Calculated properties

BN (Fmm2), +1% uniaxial strain along [010]
functional: vdW-DF-cx
cell volume per atom: 8.8 Å³/atom
experiment: unstrained BN (F-43m): volume = 5.91 Å³/atom (diffraction)

BaSrHf2O6 (P4/mmm), -1% biaxial strain in the (100) plane
functional: PBEsol
lattice parameter c: 8.167 Å
density: 8.145 g/cm3
mean nearest-neighbour distance: 2.210 Å
minimum first-shell coordination distance d_min of Hf: 2.016 Å
largest Hf–ligand distance in the first coordination shell: 2.072 Å
εzz (z normal to the (100) plane): 0.470 %

rutile GeO2 (P42/mnm), +0.75% uniaxial strain along [001]
functional: PBEsol
static k value: 13.9
experiment: unstrained GeO2 (P42/mnm): static permittivity = 14.5 (single crystal, in the basal plane, infrared reflectance)

AlF3 (Pm-3m), -3% biaxial strain in the (001) plane
functional: vdW-DF-cx
cell volume per atom: 11.4 Å³/atom
experiment: unstrained AlF3 (R-3c): volume = 10.92 Å³/atom (diffraction)

AgYO2 (P63/mmc)
functional: PBEsol
frequency of the lowest Γ-point optical mode (negative values denote imaginary frequencies): 30.15 cm⁻¹
direction-averaged optical dielectric constant: 5.112
mean long-wavelength refractive index: 2.261
birefringence (ne − no): -0.085

RbCs4F3Br2 (P4/mmm)
functional: PBEsol
computed band gap: 4.09 eV

Ta2O5 (Cmmm), +3% biaxial strain in the (001) plane
functional: PBE
largest O–ligand distance in the first coordination shell: 2.304 Å
εzz (z normal to the (001) plane): -0.322 %

InAg3O2 (Cmce), -0.5% biaxial strain in the (100) plane
functional: PBEsol
cell volume per atom: 18.5 Å³/atom

wurtzite CdSe (P63mc)
functional: PBE+D3(BJ)
cell volume per atom: 28.7 Å³/atom
experiment: volume = 28.05 Å³/atom (diffraction)

CaHfMoO6 (P312)
functional: PBE
remark: doubtful: it includes the strain energy of another functional's geometry
formation energy: -2.75 eV atom⁻¹

Zr3Hf2Se10 (I4/mmm), at 1.5 GPa
functional: PBE
remark: doubtful
DOS within ~0.4 eV of EF: 0.411 states/eV per atom

alpha-ZrSi (Pnma)
functional: LDA
density: 5.855 g/cm3
mean nearest-neighbour distance: 2.570 Å
cell length a: 6.895 Å
lattice parameter b: 3.745 Å
lattice parameter c: 5.242 Å
average of the 7 shortest interatomic distances from the Zr site: 2.748 Å
experiment: density = 5.6 g/cm³, a = 6.968, b = 3.778, c = 5.291 Å (diffraction, on the paper's own axes)

ZnHg3S4 (Cm)
functional: PET-OMAD-S (machine-learned potential)
remark: without LO-TO splitting
highest optical phonon frequency at Γ: 302 cm⁻¹

Zr2HfTaGe4 (Pmmm), +0.5% biaxial strain in the (010) plane
functional: PET-OMAD-S (machine-learned potential)
E_strain: 0.904 meV/atom
⟨σ∥⟩ (tension positive): 1.595 GPa

CuRh2O4 (Fd-3m), at 3 GPa
functional: PBEsol
cell length a: 8.434 Å
density: 7.382 g/cm3
mean nearest-neighbour distance: 1.991 Å
minimum first-shell coordination distance d_min of Cu: 1.978 Å
largest Cu–ligand distance in the first coordination shell: 1.978 Å
(V − V0)/V0: -1.592 %

SrO (P63/mmc), started as P63/mmc
functional: WC
computed Eg^dir: 3.095 eV
experiment: SrO (Fm-3m): smallest direct gap = 5.79 eV (at X, at an unstated temperature, by optical measurements, on a single crystal)